DFT results

CdHfN2 (space group P3m1) by vdW-DF-C09 → elastic constant C13 98.45 GPa, elastic constant C33 343.6 GPa, elastic constant C44 8.45 GPa, Poisson's ratio (Hill average) 0.386, longitudinal speed of sound in a polycrystal 4.922 km/s, transverse speed of sound in a polycrystal 2.123 km/s
rhombohedral Sb$_3$S$_4$ (space group R$\bar{3}$m) by rev-vdW-DF2 → density of states within about 0.2 eV of the Fermi level 0.387 states/eV per atom
Ti5Ir6Cu (space group Immm) by PBEsol+DMFT → calculated band gap 0.00 eV
Ti3Al (space group P63/mmc), +5.4% shear strain between [1-100] and [0001] by DFT-HSE06 → calculated band gap 0.00 eV [experiment: unstrained Ti3Al (P63/mmc): band gap 0 eV (metallic, no gap)]
Zr8Co3Cu (space group C222) by DFT-r2SCAN → volume 18.4 Å³ per atom
double perovskite UMgBa$_2$O$_6$, (111) in-plane biaxial strain of +3% by DFT-PBEsol → energy relative to the unstrained cell 17.27 meV/atom, mean in-plane stress, positive in tension 6.089 GPa
tetragonal MnCaAsH (space group P4/nmm), under 10 GPa pressure by DFT-PBEsol → lattice constant a 3.711 Å, lattice constant c 7.559 Å, density 5.453 g/cm³, mean distance to the nearest neighbour 2.251 Å, shortest distance from As to its first shell of neighbours 2.351 Å, longest distance from As to its first shell of neighbours 2.351 Å
cubic HfPbO$_3$ by DFT-PBEsol → volume 13.9 Å³ per atom [experiment: HfPbO3 (Pbam): volume 14.12 Å³/atom (diffraction)]
rhombohedral SnGe$_3$Si$_{10}$ (space group R3m), (0001) in-plane biaxial strain of +2% by DFT-r2SCAN → volume 22.2 Å³ per atom
tetragonal Pt$_{10}$Mn$_2$AsP (space group I4/mmm), AFM stacking of FM (101) layers by DFT-PBEsol → calculated band gap 0.00 eV
ZrZnPbAl (space group Pmmm), -2.4% biaxial strain in the (001) plane by DFT-r2SCAN → lattice constant a 4.082 Å, lattice constant b 4.091 Å, lattice constant c 4.606 Å, density 8.439 g/cm³, mean distance to the nearest neighbour 2.889 Å, shortest distance from Pb to its first shell of neighbours 2.889 Å
cubic Zr$_2$Y$_2$O$_7$ (space group Fd$\bar{3}$m), +2.4% uniaxial strain parallel to [001] by DFT-HSE06 → density 5.398 g/cm³, mean distance to the nearest neighbour 2.134 Å, shortest distance from Y to its first shell of neighbours 2.277 Å, longest distance from Y to its first shell of neighbours 2.516 Å, mean transverse strain -0.564 %
rhombohedral Zn$_2$AlSbO$_6$ (space group R3) by optB88-vdW → mean electron mass 0.24 electron masses
Sc3Ni (space group Cmcm), -1.5% biaxial strain in the (001) plane by DFT-PBEsol → density of states within about 0.2 eV of the Fermi level 1.445 states/eV per atom, energy relative to the unstrained cell 2.788 meV/atom, mean in-plane stress, positive in tension -1.740 GPa
trigonal Sn$_2$In$_3$Ni$_6$Pd (space group P$\bar{3}$m1) by DFT-r2SCAN → calculated band gap 0.00 eV
trigonal Ga$_2$Rh$_2$YMg (space group P$\bar{3}$m1) by DFT-PBEsol → calculated band gap 0.00 eV